| formula | space group | case | method | result | measured |
|---|---|---|---|---|---|
| Al<sub>3</sub>NPAs | P3m1, no. 156 | Se-for-As substitution (site 2 of 2), sublattice concentration 1/8 | GGA-PBE | a 3.748 Å; c 17.78 Å; average distance from the impurity site to the 4 nearest atoms 2.525 Å; relative change in mean atomic volume 0.479 % | - |
| ZrNbN<sub>2</sub> | P-6m2, no. 187 | - | r²SCAN | a 3.062 Å; c 5.565 Å; calculated density 7.797 g cm⁻³; average nearest-neighbor distance 2.232 Å; average nearest-neighbor distance around Zr (CN = 6) 2.286 Å | - |
| Hf5ZrN6 | P-6m2 | B substituting for N (site 1 of 3), 16.7% B | r²SCAN | a 3.176 Å; c 16.48 Å; average distance from the impurity site to the 6 nearest atoms 2.312 Å; relative change in mean atomic volume 3.424 % | - |
| BaMn<sub>2</sub>As<sub>2</sub> (barium manganese arsenide) | I4/mmm, no. 139 | Sr-for-Ba substitution, sublattice concentration 1/5 | GGA-PBEsol | a 4.004 Å; c 12.96 Å; average distance from the impurity site to the 20 nearest atoms 3.665 Å; relative change in mean atomic volume -1.224 % | - |
| MgHg4S5 | Cm | In substituting for Hg (site 1 of 4), 1 in 12 | GGA-PBE | a 7.304 Å; b 4.214 Å; c 17.33 Å; average distance from the impurity site to the 4 nearest atoms 2.526 Å; relative change in mean atomic volume 0.780 % | - |
| zirconium carbosulfide MAX phase | - | Hf-for-Zr substitution, 25% Hf-doped | r²SCAN | a 3.413 Å; c 12.15 Å; average distance from the impurity site to the 3 nearest atoms 2.283 Å; relative change in mean atomic volume -1.196 % | - |
| AuCuSnBi | P3m1, no. 156 | - | GGA-PBE | a 4.439 Å; c 5.370 Å; calculated density 10.66 g cm⁻³; average nearest-neighbor distance 2.734 Å; shortest interatomic distance 2.626 Å | - |
| CuBS2 | I-42d | Cl substituting for S, 1 in 16 | GGA-PBE | a 5.052 Å; c 9.181 Å; average distance from the impurity site to the 2 nearest atoms 2.172 Å; relative change in mean atomic volume 1.946 % | - |
| Nb<sub>2</sub>MoN<sub>3</sub> | Cmcm, no. 63 | - | DFT-LDA | a 8.751 Å; b 5.070 Å; c 5.439 Å; calculated density 8.912 g cm⁻³; average nearest-neighbor distance 2.158 Å; shortest interatomic distance 2.153 Å | - |
| TiNbAl<sub>6</sub> | C2/m, no. 12 | Ga-for-Al substitution (next to 8 Al, 1 Nb and 3 Ti), sublattice concentration 1/18 | r²SCAN | a 9.399 Å; b 3.820 Å; c 7.653 Å; average distance from the impurity site to the 12 nearest atoms 2.815 Å; relative change in mean atomic volume -0.211 % | - |
| Nb<sub>2</sub>CP MAX phase | - | S-for-P substitution, sublattice concentration 1/8 | r²SCAN | a 3.308 Å; c 11.53 Å; average distance from the impurity site to the 6 nearest atoms 2.606 Å; relative change in mean atomic volume 0.082 % | - |
| InGaAl2O6 | Cm | - | GGA-PBEsol | a 12.32 Å; b 3.069 Å; c 5.894 Å | - |
| NiCuAl<sub>2</sub> | Cm, no. 8 | - | GGA-PBE | a 8.910 Å; b 2.917 Å; c 4.178 Å; cell angle beta (conventional cell) 108.7 deg | - |
| ordered Ga<sub>0.5</sub>Al<sub>0.5</sub>Sb | R3m, no. 160 | - | GGA-PBE | a 4.402 Å; c 21.55 Å; calculated density 4.686 g cm⁻³; average nearest-neighbor distance 2.694 Å; shortest interatomic distance 2.693 Å | - |
| α-PbO2-type titanium dioxide | - | Ga-for-Ti substitution, 25% Ga-doped | r²SCAN | a 4.517 Å; b 5.589 Å; c 4.920 Å; average distance from the impurity site to the 6 nearest atoms 1.983 Å; relative change in mean atomic volume 0.779 % | - |
| Zn<sub>2</sub>VAsO<sub>7</sub> | Cm, no. 8 | - | GGA-PBEsol | a 6.464 Å; b 8.535 Å; c 4.912 Å | - |
| Mg5ZnO6 | Amm2 | Au substituting for Mg (site 3 of 5), 1 in 20 | GGA-PBEsol | a 4.217 Å; b 3.517 Å; c 18.28 Å; average distance from the impurity site to the 5 nearest atoms 2.236 Å; relative change in mean atomic volume 1.648 % | - |
| Cs2AgSbCl6 double perovskite | Fm-3m | - | GGA-PBEsol | a 10.57 Å | a = 10.701 Å (powder X-ray diffraction) |
| Mg2SSe | P-4m2 | As substituting for Se, 1 in 8 | r²SCAN | a 4.078 Å; c 5.872 Å; average distance from the impurity site to the 4 nearest atoms 2.591 Å; relative change in mean atomic volume 0.404 % | - |
| CsAgF<sub>3</sub> | I4/mcm, no. 140 | - | r²SCAN | a 6.349 Å; c 8.705 Å | a = 6.489, c = 8.52 Å (powder, X-ray diffraction) |
| KNi2Se2 | I4/mmm | - | GGA-PBEsol | a 3.880 Å; c 12.78 Å | a = 3.904, c = 13.443 Å (diffraction) |
| WO<sub>3</sub> (tungsten trioxide) | Cmcm, no. 63 | Nb-for-W substitution, 25% Nb-doped | GGA-PBEsol | a 5.471 Å; b 5.477 Å; c 7.585 Å; average distance from the impurity site to the 6 nearest atoms 1.968 Å; relative change in mean atomic volume 1.684 % | - |
| NaBaBi | P31m | - | GGA-PBEsol | a 8.566 Å; c 5.106 Å | - |
| TiSiO4 | Cmmm | F substituting for O (next to 2 Si and 1 Ti), 12.5% F | GGA-PBE | a 6.213 Å; b 6.524 Å; c 2.817 Å; average distance from the impurity site to the 3 nearest atoms 2.085 Å; relative change in mean atomic volume 2.153 % | - |